NiN4H6O4 in C2/m, at 6 GPa
functional: revPBE0
calculated band-gap energy: 4.01 eV

Sn5Ge10Pb in P3m1, +2% biaxial strain in the (0001) plane, other dimensions held
functional: PBEsol
calculated band-gap energy: 0.00 eV

CO2 in P4_2/mnm, started as P42/mnm
functional: HSE06+D3
calculated band-gap energy: 8.32 eV

Mg3SnSi2O8 in C2/m, -2% biaxial strain in the (100) plane
functional: HSE06
calculated band-gap energy: 3.10 eV

Cr2PdTe6 in P-31m
functional: PBEsol+SOC
calculated band-gap energy: 0.00 eV

orthorhombic KCNS, +3% uniaxial strain along [100], other dimensions held
functional: HSE06@PBE
calculated band-gap energy: 5.23 eV

Zr4Mo2C3 in P3m1, on the lattice of Ta4Mo2C3
functional: SCAN
calculated band-gap energy: 0.00 eV

Sc4In2GaN7 in I4mm, +1.6% uniaxial strain along [001]
functional: r2SCAN
calculated band-gap energy: 0.60 eV

Ru2Al3 in I4/mmm, at 2.5 GPa
functional: r²SCAN+SOC
calculated band-gap energy: 0.00 eV

NiAl2 in C2/m, +0.75% biaxial strain in the (100) plane
functional: rSCAN
calculated band-gap energy: 0.00 eV

WMo5N3 in P3m1
functional: HSE06
calculated band-gap energy: 0.00 eV

Bi3Se4 in R-3m
functional: rev-vdW-DF2
calculated band-gap energy: 0.00 eV

Ne in Fm-3m, at 4.5 GPa
functional: HSE06+D3
calculated band-gap energy: 15.55 eV
measured: Ne (fcc, Fm-3m) at ambient pressure: band gap = 21.7 eV

LaAuZnAs2 in P3m1
functional: HSEsol
calculated band-gap energy: 0.00 eV

NS in P21/c
functional: HSE06+D3(BJ)
calculated band-gap energy: 3.58 eV

MgPb2ZnTe4 in Pmm2, on the lattice of MgCd2ZnTe4
functional: HSE06
remark: doubtful: the cells may differ in a second way, such as a distortion that only some of them made, so their differences needn't come from the stated change
calculated band-gap energy: 0.45 eV

BaMnO2 in P3121
functional: HSE06
calculated band-gap energy: 1.89 eV

BaRuO4 in I41/amd, on the lattice of CaRuO4
functional: r2SCAN
calculated band-gap energy: 1.03 eV

Cd2Pb in Fm-3m
functional: r2SCAN
calculated band-gap energy: 0.00 eV

YCu2GeP in I4mm
functional: HSE06
calculated band-gap energy: 0.00 eV

KCu4S3 in P4/mmm, +2% biaxial strain in the (001) plane, other dimensions held
functional: HSE06
calculated band-gap energy: 0.00 eV
measured: unstrained KCu4S3 (P4/mmm): band gap = 0 eV (metallic, no gap)

AgSc4AlSe8 in P-42m, -1.2% uniaxial strain along [100]
functional: DD-r²SCANH
remark: doubtful: the step to a band edge, which was taken from another method's bands, may not hold here
calculated band-gap energy: 2.90 eV

cubic perovskite KNiF3
functional: HSE06
calculated band-gap energy: 6.25 eV
measured: band gap = 6.2 eV (cubic perovskite, approximate value)

C16H11ISe in P1
functional: r²SCAN+D4
calculated band-gap energy: 1.19 eV